At the DFT (LDA) level, Pt₂Pd₃Ni₃ (Pmmm) shows a calculated E_gap of 0.00 eV.

At the PET-OMat-S (machine-learned potential) level, Ba₂ScTaO₆ (P4/mmm) (-1% axial strain in the [001] direction) shows an atomic volume of 14.3 Å^3/atom.

At the SevenNet-l3i5 (machine-learned potential) level, CaFe₂B₂ (I4/mmm) shows a bulk elastic modulus of 78 GPa.

According to HSE06+D3(BJ), C₂₆H₁₈Se₂ (P1̄) (at 2 GPa) (remark: doubtful: the cell isn't fully relaxed) has a calculated minimum vertical band gap of 2.562 eV and a hole conductivity effective mass (directional harmonic mean) of 2.737 m_e.

At the PET-OMAD-S (machine-learned potential) level, cubic In₂Ge₂O₇ (under biaxial strain of +0.75% in the (111) plane) shows a ΔE vs. the undeformed cell of 0.994 meV atom⁻¹ and an average of the two in-plane principal stresses (tension taken as positive) of 1.992 GPa.

At the DFT (r2SCAN) level, D022 TaAl₃ (I4/mmm) (remark: without LO-TO splitting) shows a highest optical phonon frequency at Γ of 369 1/cm.

According to DFT-PBEsol, V₂CoIrSi₂ (P4̄m2) (in the unit cell of Nb₂CoIrSi₂) (remark: doubtful: the gap is so narrow that the bands may be inverted) has an average electron effective mass of 0.39 m_e.

At the DFT-PBEsol level, KAgC₂N₂ (R3̄m) shows an average electron effective mass of 0.79 m_e.

At the PET-MAD-S 1.6 (machine-learned potential) level, IrSn₂ (Fm3̄m) (under biaxial strain of +0.75% in the (110) plane) shows an atomic volume of 21.7 Å^3/atom. Measurements on unstrained IrSn2 (Fm-3m) find a volume of 21.22 Å³/atom (diffraction).

At the r2SCAN+D3(BJ) level, C₂HgN₂Se₂ (P2₁/c) shows an atomic volume of 21.2 Å^3/atom.

According to WC, Co4CuSe8 (F-43m) has a calculated E_gap of 0.00 eV.

At the LAK level, In₃Ga₅As₇Sb (Pm) (remark: doubtful) shows an extinction coefficient at 589 nm of 0.521.

According to M08-SO, Ba₂HgAs₂ (Cmc2₁) has a calculated E_gap of 1.75 eV.

According to DFT (r2SCAN), ordered CdS₀.₇₅Se₀.₂₅ (Pm) has an atomic volume of 26.3 Å^3/atom.

At the MACE-MPA-0 (machine-learned potential) level, ScPt₂Cd (P4/mmm) (remark: without LO-TO splitting) shows a highest optical phonon frequency at Γ of 247 1/cm.

At the SG4 level, W3Si2 (P4/mbm) shows an atomic volume of 14.2 Å^3/atom.

According to hybrid DFT (HSE06), Cu2Ga2STe3 (P1) has a calculated E_gap of 1.47 eV.

At the DFT-PBEsol level, 9R Cu shows an atomic volume of 11.4 Å^3/atom. Measurements on Cu (Fm-3m) find a volume of 11.58 Å³/atom (diffraction).

At the MS0 level, ZrSn₂S₄Se₂ (C2/m) (remark: doubtful: it includes the strain energy of another functional's geometry) shows an E_f of -0.73 eV per atom.

At the r2SCAN+D3(BJ) level, O1-NiO2 (P-3m1) (-0.8% uniaxial strain along [1-100]) shows an atomic volume of 9.7 Å^3/atom.

At the HSE06+D3 level, C18H10S4 (P-1) (at 6 GPa) shows a calculated E_gap of 1.19 eV.

According to r2SCAN+D3(BJ), C₆N₆O₃ (P2₁) has a calculated E_gap of 2.92 eV.

At the SevenNet-0 (machine-learned potential) level, YScO4 (Cm) shows an E_f of -2.86 eV per atom.

According to MACE-MPA-0 (machine-learned potential), Bi₂Te₃O₁₀ (C2/c) (remark: doubtful: it relaxed to a cell whose proportions differ from the given one's by over 8%; without LO-TO splitting) has a highest optical phonon frequency at Γ of 759 1/cm.